At the HSE06 level, RuRh3 (Pmmm) shows a calculated energy band gap of 0.00 eV.

According to DD-RSH-CAM, Hf₃SnO₈ (I4̄2m) (+2.4% biaxial strain in the (001) plane) has a calculated energy band gap of 6.28 eV.

At the optB88-vdW level, SrC₂ (P4₂/mnm) shows a calculated energy band gap of 1.92 eV.

At the HSE06 level, Sc₂C (P3̄m1) (+1% biaxial strain in the (0001) plane, other dimensions held) shows a calculated energy band gap of 0.00 eV.

At the PBEsol level, ceria (CeO2) (Fm-3m) (-1.5% biaxial strain in the (110) plane) shows a calculated energy band gap of 1.99 eV. In experiments on unstrained CeO2 (Fm-3m), the band gap is 3.2 eV (bulk).

According to PBEsol+DMFT, MoPt₂Al (P4/mmm) has a calculated energy band gap of 0.00 eV.

According to HSE06, Nb3Ru4Ag (I4/mmm) has a calculated energy band gap of 0.00 eV.

According to LDA, SnSe₂ (Pbcn) has a calculated energy band gap of 0.00 eV. Measurements on SnSe2 (P-3m1) find a band gap of 1.31 eV (indirect absorption edge at 5-300 K).